compound, space group, case, experiment, method, result
rhombohedral WSTe, #160, at 4.5 GPa, -, HSE06+D3(BJ), "calculated direct gap Eg,dir 1.989 eV"
3R-AgInO2, -, +1% uniaxial strain along [11-20], "unstrained AgInO2 (3-layer polytype, R-3m): smallest direct gap 3.0 eV (powder, diffuse reflectance)", DFT (PBEsol), "calculated direct gap Eg,dir 1.016 eV"
cotunnite SrF2, -, -, -, r2SCAN meta-GGA, "calculated direct gap Eg,dir 8.125 eV"
monoclinic Be2Si2P3Bi, #5, -, -, HSE06 hybrid DFT, "calculated direct gap Eg,dir 1.258 eV; directionally averaged hole effective mass (harmonic mean) 0.330 mₑ"
trigonal In3Al3P2Sb4, #156, at 6 GPa, -, HSE06 hybrid DFT, "calculated direct gap Eg,dir 0.362 eV"
La2Br4ICl, Amm2, at 2 GPa, -, DD-RSH-CAM+SOC, "calculated direct gap Eg,dir 3.886 eV"
orthorhombic KLi2P, #59, -, -, HSE06 hybrid DFT, "calculated direct gap Eg,dir 1.711 eV"
BaCu2GeS4, P3121, at 3 GPa, BaCu2GeS4 (P3121) at ambient pressure: band gap 2.49 eV (UV-vis diffuse reflectance), HSE06 hybrid DFT, "calculated direct gap Eg,dir 2.637 eV"
monoclinic CsH2N, #11, -, -, GW (G0W0 from HSE06), "calculated direct gap Eg,dir 4.724 eV"
orthorhombic ZnV2O6, #38, -1% biaxial strain in the (001) plane, "unstrained ZnV2O6 (C2/m): smallest direct gap 2.6 eV (powder, diffuse reflectance)", WC, "calculated direct gap Eg,dir 1.458 eV"
orthorhombic BeCd4Se3Te2, #44, at 3 GPa, -, mTASK, "calculated direct gap Eg,dir 2.083 eV"
monoclinic Rb2HOBr, #11, -1% uniaxial strain along [001], -, HSE06 hybrid DFT, "calculated direct gap Eg,dir 5.016 eV"